First-principles data

Within HSE06, ordered La₂Te₂.₇₅S₀.₂₅ (C2, #5) is found to have a formation energy of -1.85 eV per atom.
Ta₄V₄Fe₃Co (P4/nbm, #125) was studied in HSE06 (remark: doubtful: the cell isn't fully relaxed), where its formation energy equals 0.35 eV per atom.
Ba₄Sr₂N₃H₃ (C2/m, #12) was studied in PBEsol, where its formation energy equals -0.63 eV per atom.
Within r²SCAN, PtCo₃Al₄ (Im3̄m, #229) is found to have a formation energy of -0.67 eV per atom.
GaAl₄P₄As (Imm2, #44) was studied in r²SCAN, where its formation energy equals -0.68 eV per atom.
Within LDA, Pt2Cu3Al2 (R3m) (remark: doubtful: it includes the strain energy of another functional's geometry) is found to have a formation energy of -0.20 eV per atom.
Within PBEsol, Zr₂RuOsFe₂Sn₂ (P4̄2m, #111) is found to have a formation energy of -0.34 eV per atom.
Within BEEF-vdW, ZrAuIn (P6̄2m, #189) (remark: doubtful: it includes the strain energy of another functional's geometry) is found to have a formation energy of -0.30 eV per atom.
Within r²SCAN, an atomically thin sheet of Hf₂ZrS₄Se₂ (C2, #5) (1 layer) (remark: doubtful: it includes the strain energy of another functional's geometry) is found to have a formation energy of -1.72 eV per atom.
Measurements on Tb2O3 (cubic, Ia-3) find a formation enthalpy of -1865.2 kJ/mol (298 K). Within SevenNet-0 (machine-learned potential), hexagonal terbium(III) oxide is found to have a formation energy of -3.55 eV per atom.
Mg₂Zr₂Zn (I4/mmm, #139) was studied in r²SCAN, where its formation energy equals -0.11 eV per atom.
Within PET-OMat-S (machine-learned potential), Fe₉Al₂Ga (Immm, #71) is found to have a formation energy of -0.15 eV per atom.
TaPd₉Sb₂ (P4/mmm, #123) was studied in MS-B86bl (remark: doubtful: it includes the strain energy of another functional's geometry), where its formation energy equals -0.45 eV per atom.
Within PET-MAD-S 1.6 (machine-learned potential), Hf₂V₃W₄ (Immm, #71) is found to have a formation energy of -0.03 eV per atom.
Within HSE06, La₃MnInS₇ (P6₃, #173) (remark: not the ground state) is found to have a formation energy of -1.88 eV per atom.
Hf2VS4Se2 (C2/m) was studied in r2SCAN+rVV10 (remark: doubtful: it includes the strain energy of another functional's geometry), where its formation energy equals -1.47 eV per atom.
Within r2SCAN+rVV10, ordered GeS₀.₁₂₅Se₀.₈₇₅ (Pm, #6) is found to have a formation energy of -0.22 eV per atom.
Within PBEsol+D3(BJ), SrCuBiS₃ (P2₁/m, #11) (remark: doubtful: it includes the strain energy of another functional's geometry) is found to have a formation energy of -1.09 eV per atom.
Within LAK, V₅Ru (Cmmm, #65) (remark: doubtful: it includes the strain energy of another functional's geometry) is found to have a formation energy of -0.24 eV per atom.
TiSbSe4 (C2/m) was studied in r2SCAN+D3(BJ), where its formation energy equals -0.73 eV per atom.
Within N12, Ac2SiBr2 (P-3m1) (remark: doubtful: it includes the strain energy of another functional's geometry) is found to have a formation energy of -1.33 eV per atom.
CsK₃Hf₄Te₈ (R3m, #160) was studied in HSE06, where its formation energy equals -0.99 eV per atom.
Measurements on Pt3Sn (Pm-3m) find a formation enthalpy of -200.8 kJ/mol (298 K, direct calorimetry). Within r2SCAN+D3(BJ)-ATM+SOC, L12 Pt3Sn (Pm-3m) (remark: doubtful: it includes the strain energy of another functional's geometry) is found to have a formation energy of -0.37 eV per atom.
Pb2Sn2SeTe2S (Pm) was studied in PET-OMat-S (machine-learned potential), where its formation energy equals -0.40 eV per atom.
Within HSE06, Mg₃Pd₂In (P4/mmm, #123) (remark: doubtful: it includes the strain energy of another functional's geometry) is found to have a formation energy of -0.64 eV per atom.
Zr₄Ta₂Si₃C₂ (C2, #5) was studied in LDA (remark: doubtful: it includes the strain energy of another functional's geometry), where its formation energy equals -0.39 eV per atom.
Within PBEsol+SOC, Mg4Pt4Zn3In (P-43m) (remark: doubtful: it includes the strain energy of another functional's geometry) is found to have a formation energy of -0.42 eV per atom.
Within r2SCAN+SOC, TaIr₂ (I4₁/amd, #141) (remark: doubtful: it includes the strain energy of another functional's geometry) is found to have a formation energy of -0.72 eV per atom.
Ba₃Au₃In₆SiGe₂ (Fmm2, #42) was studied in PET-OMat-S (machine-learned potential), where its formation energy equals -0.50 eV per atom.
Within HSE06, TiMnRh₂ (P4/mmm, #123) (remark: doubtful: it includes the strain energy of another functional's geometry) is found to have a formation energy of -0.92 eV per atom.
Within PET-MAD-S 1.6+D3(BJ) (machine-learned potential), SrBiBS₄ (C2/m, #12) is found to have a formation energy of -1.15 eV per atom.
Within PET-MAD-S 1.6 (machine-learned potential), K₄Li₃AgSe₄ (I4̄2m, #121) is found to have a formation energy of -1.27 eV per atom.